Calculated properties

| Crystal | Symmetry | Case | Theory | V/N [A^3/atom] | expt. |
|---|---|---|---|---|---|
| Mo2VTa3Si12 | C222 | no spin | r2SCAN | 13.7 | - |
| Cd3Cu2Y4 | P2/m | - | r2SCAN | 23.3 | - |
| Nb3MnS6 | P6322 | - | r2SCAN | 18.4 | - |
| TaGe2 | P6222 | - | PBEsol | 15.8 | volume 15.79 Å³/atom (diffraction) |